Simulation summary

GGA-PBEsol gives SnO₂ (stannic oxide) (space group P3₂21, #154) a volume of 16.7 Å³ per atom. In experiments on SnO2 (P42/mnm), the volume is 11.91 Å³/atom (diffraction).

GGA-PBEsol gives L12 Ru₃Nb ((001)-plane biaxial strain: -1.6%) a volume of 14.1 Å³ per atom.

PBE+U gives Co₁₇Gd₂C₃ (space group R3̄m, #166) a volume of 11.8 Å³ per atom.

GFN1-xTB (tight binding) gives Ti₄CN₃ (space group R3̄m, #166) ((0001)-plane biaxial strain: +3%) a volume of 9.7 Å³ per atom.